First-principles data

With PBEsol+D3, we obtain for BaBi2Al2O7 in R32 a CBM effective mass of 0.86 m0.
Calculations on chalcopyrite InAgSe2 ((110)-plane biaxial strain: -0.5%) with LDA yield a strain energy per atom of 0.310 meV per atom and an average in-plane normal stress (+ tensile, − compressive) of -0.366 GPa.
With PET-OMat-S (machine-learned potential), we obtain for hexagonal GaZnNb in P6_3/mmc (remark: without LO-TO splitting) a highest-frequency Γ mode without LO–TO splitting of 241 cm-1.
With LDA+SOC, we obtain for cubic Ne in Fm-3m (remark: doubtful: the result may owe much to the strain of another method's geometry) a CBM effective mass of 0.77 m0. Experimentally, Ne (solid, Fm-3m) has an electron mass of 0.5 m_e (from Wannier series of Xe impurity, impurity exciton spectra).
Calculations on ZnCd4Se2Te3 in Cm with Stillinger-Weber (force field) yield a wavenumber of the lowest-lying optical phonon at the Brillouin zone centre (negative if imaginary) of 48.82 cm-1.
With PBEsol+DMFT, we obtain for monoclinic NiGe2 in C2/m (+3% strain along [100], no Poisson relaxation) a highest long-lived on-site d-electron moment in the paramagnetic (PM) phase of 0.037 μ_B, a max. d-shell μ_inst of 1.000 μ_B and a quasiparticle mass enhancement of 1.123.
With LDA, we obtain for MnFe5Ga4 in P4/mmm a magnetic moment per atom of 0.42 μ_B/atom.
With PET-MAD-S 1.6 (machine-learned potential), we obtain for tetragonal SnCdSTe in P4/mmm a wavenumber of the lowest-lying optical phonon at the Brillouin zone centre (negative if imaginary) of -132.5 cm-1.
With r2SCAN+rVV10, we obtain for hexagonal VTe2 in P-6m2 (spin-paired calculation) a volume per atom of 26.2 Å³ per atom. When VTe2 (C2/m) is measured, the volume is 24.47 Å³/atom (diffraction).
With RS-DDH, we obtain for hexagonal BeRbAs in P6_3/mmc a calculated Eg^dir of 1.530 eV.
Calculations on cubic SnCrSrCdO6 in F-43m with PBEsol+DMFT yield a highest long-lived on-site d-electron moment in the paramagnetic (PM) phase of 1.936 μ_B and a max. d-shell μ_inst of 2.285 μ_B.
With r²SCAN, we obtain for Fr2KInCl6 in Fm-3m a CBM effective mass of 0.53 m0.
Calculations on tetragonal W7Al in P4/mmm with PET-OMat-S (machine-learned potential) yield an elastic stiffness constant C44 of 119.8 GPa, a polycrystalline Poisson's ratio ν (Hill average) of 0.330, a longitudinal wave speed cL in a polycrystal of 4.825 km/s, a transverse elastic wave velocity in the polycrystal of 2.432 km/s and an elastic Debye temperature θD of 322.1 K.
With TM, we obtain for monoclinic Sn2H2Cl4 in P2_1/c a harmonic average of the effective mass of holes over crystal directions of 2.337 m0.
With r2SCAN+D3(BJ), we obtain for C6H6N2O5 in P21/c (at 4 GPa) a volume per atom of 8.3 Å³ per atom. In experiments on C6H6N2O5 (P21/c) at ambient pressure, the volume is 10.14 Å³/atom (150 K, diffraction).
With EAM (force field), we obtain for orthorhombic Al2Co3Pt3 in Pmmm (remark: doubtful: it relaxed to a cell whose proportions differ from the given one's by over 8%) a G_Hill of 61.30 GPa, an E_Hill of 166.7 GPa, a polycrystalline Poisson's ratio ν (Hill average) of 0.359, a longitudinal wave speed cL in a polycrystal of 4.726 km/s, a transverse elastic wave velocity in the polycrystal of 2.214 km/s and an elastic Debye temperature θD of 311.3 K.